tetragonal CdZnSe$_{2}$ (space group No. 115) by PBE+D3(BJ) -> volume 25.3 Å³ per atom
trigonal Hf$_{2}$N$_{2}$S (space group No. 164), pressurized to 6 GPa by PET-OMAD-S (machine-learned potential) -> volume 13.5 Å³ per atom
cubic LiAg$_{3}$ (space group No. 221) by r²SCAN+D4 -> volume 16.3 Å³ per atom
hexagonal LaRh$_{3}$B$_{2}$ (space group No. 191) by DFT (r2SCAN) -> volume 13.7 Å³ per atom [experimental value: volume 13.63 Å³/atom (diffraction)]